DFT results

Hf3Zr2S10 [C2/m]
functional: PET-OMat-S+D3(BJ) (machine-learned potential)
volume: 21.6 Å^3/atom

Ru2RhNi [P2/m], at 5 GPa
functional: MACE-MPA-0 (machine-learned potential)
volume: 13.2 Å^3/atom

BaZnVO4 [I4mm], at 5 GPa
functional: LDA
volume: 12.8 Å^3/atom

Cu3Ag3Sn2 [P4mm]
functional: r2SCAN
volume: 16.8 Å^3/atom

Nb2MoN3 [P-6m2], +3% uniaxial strain along [1-100]
functional: MACE-MPA-0 (machine-learned potential)
volume: 10.8 Å^3/atom

t-zirconium(IV) oxide
functional: PBE
volume: 11.5 Å^3/atom
measured: volume 11.13 Å³/atom (diffraction)

ZrSi5N8 [Pm]
functional: PET-MAD-S 1.6 (machine-learned potential)
volume: 11.5 Å^3/atom

MnFe2Ni3 [Pmmm], -0.75% biaxial strain in the (100) plane
functional: PBEsol
volume: 10.6 Å^3/atom

Sr2TiNbSe6 [P4/mmm]
functional: SevenNet-l3i5 (machine-learned potential)
volume: 26.4 Å^3/atom

PbHgSeTe [R3m]
functional: AM05
volume: 28.4 Å^3/atom

WSi3O8 [C2]
functional: PET-OMAD-S (machine-learned potential)
volume: 16.3 Å^3/atom

KBiTi2O6 [Fm-3m]
functional: r2SCAN
volume: 11.8 Å^3/atom

ordered MnS0.5Se0.5 [C222]
functional: SevenNet-l3i5 (machine-learned potential)
remark: doubtful
volume: 24.3 Å^3/atom

ordered In0.25Al0.75P [Pm], at 1 GPa
functional: PET-MAD-S 1.6 (machine-learned potential)
volume: 21.5 Å^3/atom

ordered ReSe1.5Te0.5 [Pmn21]
functional: PBE+D3(BJ)
volume: 20.1 Å^3/atom

Sn2Cd3Se4Te [I4mm]
functional: LDA
volume: 24.3 Å^3/atom

NiAgCu4Al2 [R3m], +1.6% uniaxial strain along [11-20]
functional: PET-OMat-S (machine-learned potential)
volume: 13.0 Å^3/atom

GeNbO4 [R-3m]
functional: MACE-MPA-0 (machine-learned potential)
volume: 10.6 Å^3/atom

Ba2TiOF6 [Cc], -3% uniaxial strain along [010]
functional: PET-OMat-S (machine-learned potential)
volume: 16.0 Å^3/atom
measured: unstrained Ba2TiOF6 (Cc): volume 15.49 Å³/atom (diffraction)

CuZrWO6 [P42nm], +2% biaxial strain in the (110) plane
functional: PET-OMat-S (machine-learned potential)
volume: 12.3 Å^3/atom

CoWP [Pnma], +3% uniaxial strain along [010]
functional: PET-OMat-S (machine-learned potential)
volume: 12.4 Å^3/atom

InLi3O2 [Cmme]
functional: PBEsol
volume: 13.8 Å^3/atom

dihafnium nitride [P42/mnm]
functional: SevenNet-l3i5 (machine-learned potential)
volume: 15.5 Å^3/atom

ordered Ti0.5Zr0.5O2 [P-4m2], at 3 GPa
functional: PBE
volume: 10.7 Å^3/atom

PHF2 [P212121]
functional: PET-OMat-S+D3(BJ) (machine-learned potential)
volume: 12.9 Å^3/atom

Ti2NbN3 [P-3m1]
functional: AM05
volume: 9.8 Å^3/atom

LiBiSn2O6 [R3], at 2 GPa
functional: PET-MAD-S 1.6+D3(BJ) (machine-learned potential)
volume: 12.2 Å^3/atom

ordered Zr0.5Ti0.5Te2 [P-3m1]
functional: LDA
volume: 26.1 Å^3/atom

AuAgSn2 [Imm2]
functional: PET-OMat-S (machine-learned potential)
volume: 24.0 Å^3/atom

LaFe3Si2 [P6/mmm], spins ferromagnetic
functional: PBE
volume: 15.0 Å^3/atom

Nb2WMoS8 [P-6m2]
functional: GFN1-xTB (tight binding)
remark: doubtful: it relaxed to a cell whose proportions differ from the given one's by over 8%
volume: 16.9 Å^3/atom

Cd2Mn2SeTe3 [P3m1], +1.5% uniaxial strain along [1-100]
functional: PET-OMat-S (machine-learned potential)
volume: 25.7 Å^3/atom